formula, symmetry, case, functional, remark, result, experiment
NbAs, I4₁md, "(100) slab, 6.9 Å thick film", rev-vdW-DF2, -, work function Φ 4.72 eV, -
Zn3In2S6, P3m1, "neutral In vacancy (6-fold site), 33-atom cell, from the pure elements", PBE+D3(BJ), -, defect formation energy 4.89 eV, -
ordered In₀.₂Ga₀.₈As, I4̄, -, DFT (r2SCAN), doubtful: it includes the strain energy of another functional's geometry, formation energy per atom -0.44 eV/atom, -
RhAuPb₄, I422, -, DFT (PBEsol), -, average volume per atom 23.3 Å³ per atom, -
GeBi₂Te₄, R3̄m, "free-standing 2D crystal, 2-layer slab", rev-vdW-DF2, -, electron affinity χ 4.40 eV, -
WNbSi₄, C2/m, "neutral Si_W, pure-element reservoirs, 36-atom supercell", SevenNet-l3i5 (machine-learned potential), -, defect formation energy 3.01 eV, -
rock salt ZnO, -, -, DFT (r2SCAN), -, computed band gap E_g 1.31 eV, ZnO (phase not stated): band gap 3.4 eV (Zn-excess phosphor)
NaGeTaO₅, C2/c, "neutral V_O (next to 1 Ge and 1 Ta), 32 atoms/cell", DFT (PBEsol), -, mean outward NN displacement Δr around the defect -0.127 Å; maximum change in position of a host atom 0.387 Å, -
B2NP, R3m, -, PET-OMat-S (machine-learned potential), -, formation energy per atom -0.30 eV/atom, -
CdP₂, I4₁22, -, DFT (PBEsol), -, length of lattice vector a 7.671 Å; c-axis lattice parameter 4.434 Å, "a = 7.683, c = 4.46 Å (X-ray diffraction)"
ordered In₀.₇₅Ga₀.₂₅Se, P3m1, "neutral V_Ga, 32 atoms/cell", PBE+D3(BJ), "doubtful: the moment doesn't fit the electron count, so bands are partly filled on this k-mesh", total spin moment per cell 0.771 μ_B; largest atomic spin magnetic moment 0.049 μ_B, -
Cs₅KTe₂H₂, I4/mmm, -, PBE+D3(BJ), doubtful: the cell and its end members may not have kept one structure, mixing enthalpy with respect to Pm3̄m K₃TeH and Pm3̄m Cs₃TeH 14.11 meV atom⁻¹, -
HfZrSe4, -, "neutral Hf-on-Zr antisite in a sheet, 36-atom cell", DFT (PBEsol), -, electron affinity χ 5.14 eV, -
ordered Ta₀.₅Nb₀.₅P, Imm2, -, DFT (PBE), -, formation energy per atom -0.98 eV/atom, -
As₂Sb₂SeTe₅, Cm, "S_Te (site 3 of 5), substituted fraction x = 1/15", DFT (PBE), -, length of lattice vector a 7.191 Å; b-axis lattice constant 4.150 Å; c-axis lattice parameter 20.72 Å; average distance from the dopant site to its 6 nearest neighbors 3.096 Å; relative change in mean atomic volume 0.136 %, -
TiS, P6̄m2, "(112̄0) slab, 11.2 Å thick film", DFT-LDA, -, specific surface energy 2.16 J m-2, -
ZrSn₂PtSe₈, P2/m, "free-standing 2D crystal, 1 monolayer", LAK, -, computed lowest direct bandgap 0.860 eV, -
Hf₅ZrC₃N₃, Cm, -, DFT-LDA, -, crystallographic density D_x 12.61 g/cm3; mean nearest-neighbor separation 2.242 Å; length of lattice vector a 12.07 Å; b-axis lattice constant 3.166 Å; c-axis lattice parameter 7.678 Å; β angle of the conventional unit cell 107.6 °, -
rhombohedral NaNbO₃, R3c, "Hf_Nb, substituted fraction x = 1/6", PBE0, doubtful, total spin moment per cell 1 μ_B, -
2H-SiC, P6₃mc, "(101̄0) slab, 5.4-Å-thick slab passivated with hydrogen", r²SCAN+rVV10, -, ionization potential (IP) 5.27 eV, -
alpha-cristobalite SiO₂, -, "(001) slab, 12.0 Å thick film", PBE+D3, -, ionization potential (IP) 7.85 eV, SiO2 (amorphous): ionisation energy 9.4 eV
fluorite-type NiSi₂, -, "(111) slab, 12.4 Å thick film", PET-MAD-S 1.6 (machine-learned potential), -, specific surface energy 1.26 J m-2, -
ordered Hf₀.₂₅Zr₀.₇₅Se₂, P3̄m1, "free-standing 2D crystal, 2-layer slab", rev-vdW-DF2, -, conduction-band effective mass 0.33 m_e, -
zinc-blende GaP, F-43m, "(110) surface, 9.6 Å film", PBE+D3, -, electron affinity χ 4.41 eV, "electron affinity 3.45 eV (single crystal, (110) face, cleaved surface, approximate preliminary value, photoemission)"
tetragonal BaFe2As2, I4/mmm, "(101) surface, 7.6 Å film", PW91, doubtful: it includes the strain energy of another functional's geometry, specific surface energy 1.08 J m-2, -
ordered Ga₀.₇₅Al₀.₂₅As, P3m1, "(112̄0) slab, 4.0 Å thick film", PET-OMAD-S (machine-learned potential), -, specific surface energy 0.57 J m-2, -
Cd₂HgSTe₂, Imm2, -, DFT (PBEsol), -, average volume per atom 31.0 Å³ per atom, -
HfRu, -, "(110)-oriented slab, thickness ≈ 9 Å", DFT (PBEsol), -, length of lattice vector a 3.203 Å; b-axis lattice constant 4.529 Å; mean nearest-neighbor separation 2.712 Å; geometric thickness (center to center of the outermost atoms) 6.826 Å, -
LaTh2Ir3Cd3, Amm2, -, DFT (r2SCAN), -, average distance between La and its 11 nearest neighbours 3.259 Å, -
ordered In₀.₂₅Ga₀.₇₅Se, P3m1, "P_Se (site 4 of 4), substituted fraction x = 1/16", r²SCAN+D3(BJ), -, length of lattice vector a 3.827 Å; c-axis lattice parameter 15.83 Å; average distance from the dopant site to its 3 nearest neighbors 2.331 Å; relative change in mean atomic volume -2.120 %, -
B₂SbAs, P4̄m2, -, DFT (PBE), -, length of lattice vector a 3.568 Å; c-axis lattice parameter 5.070 Å, -
alpha-GaTe, -, "free-standing 2D crystal, 1 monolayer", DFT-LDA, -, ionization potential (IP) 5.11 eV, GaTe (C2/m): ionisation energy 4.95 eV